Calculated properties

When ZnScInO4 (R3m) (+2% uniaxial strain along [11-20]) is calculated with DFT-LDA, the a-axis length is 3.359 angstrom, the unit-cell edge length c is 26.00 angstrom, the mass density is 5.583 g cm⁻³, the mean nearest-neighbour (NN) spacing is 2.007 angstrom, the min. Sc–1NN distance is 1.951 angstrom and the longest Sc–X distance (X = first-shell neighbor) is 2.111 angstrom.
When CuBaOF (P4/nmm) is calculated with DFT (PBE), the average electron effective mass is 0.43 m₀.
We ran DFT (PBEsol) on SrNa2GeS4 (I-42m) (+3% uniaxial strain along [001], other dimensions held) and found that its strain-induced change in total energy is 3.303 meV per atom and its longitudinal stress in uniaxial tension (+) or compression (−) is 1.656 GPa.
When low quartz (silicon(IV) oxide) (+3% uniaxial strain along [1-100]) is calculated with CHGNet 0.3.0+D3(BJ) (machine-learned potential), the strain-induced change in total energy is 2.191 meV per atom and the longitudinal stress in uniaxial tension (+) or compression (−) is 1.754 GPa.
When Mo3NbSe8 (Pmm2) (-0.75% biaxial strain in the (001) plane) is calculated with LAK, the calculated band gap is 0.00 eV.
We ran PW91 on Al4NiRu2Mn (Cmmm) and found that its density of states within about 0.4 eV of the Fermi energy is 0.530 states/eV per atom, its spin polarization near E_F is -41.92 % and its largest local spin magnetic moment μ_spin is 1.949 μ_B.
When HgZnS2 (Cm) (+0.8% biaxial strain in the (001) plane) is calculated with GLLB-SC, the calculated band gap is 1.35 eV.
We ran DFT (PBEsol) on BaFeCoAs2 (I-4m2) (+2% biaxial strain in the (001) plane) and found that its density of states within about 0.2 eV of the Fermi energy is 0.643 states/eV per atom.
When palladium ditelluride (PdTe2) (P-3m1) (+2% uniaxial strain along [1-100]) is calculated with DFT (PBEsol), the density of states within about 0.2 eV of the Fermi energy is 0.489 states/eV per atom, the strain-induced change in total energy is 1.963 meV per atom and the longitudinal stress in uniaxial tension (+) or compression (−) is 1.441 GPa.
We ran DFT (PBE) on NiPdPtFe3 (Amm2) (+0.8% uniaxial strain along [100]) and found that its magnetization M is 1.67 Bohr magnetons per atom.
We ran DFT (PBE) on Al9Co2Sm2Tm (Immm) and found that its volume per atom is 18.2 Å³ per atom.
We ran DFT-LDA on silver bismuth sulphide (AgBiS2) (P3m1) and found that its calculated band gap is 1.21 eV. When AgBiS2 (alloy, Fm-3m) is measured, the band gap is 0.79 eV (photothermal deflection spectroscopy).
When SnNi (Pm-3m) is calculated with DFT (r2SCAN), the volume per atom is 15.9 Å³ per atom. Measurements on SnNi (P63/mmc) find a volume of 18.18 Å³/atom (diffraction).
We ran PBE+D3(BJ) on MoW3Se6Te2 (Pmm2) (-2% uniaxial strain along [001]) and found that its strain-induced change in total energy is 4.684 meV per atom and its longitudinal stress in uniaxial tension (+) or compression (−) is -3.566 GPa.
When WTa3ZrC5 (Cm) is calculated with DFT (PBEsol), the volume per atom is 11.1 Å³ per atom.
When TiHfSe4 (Pc) is calculated with HSE03, the calculated band gap is 0.73 eV.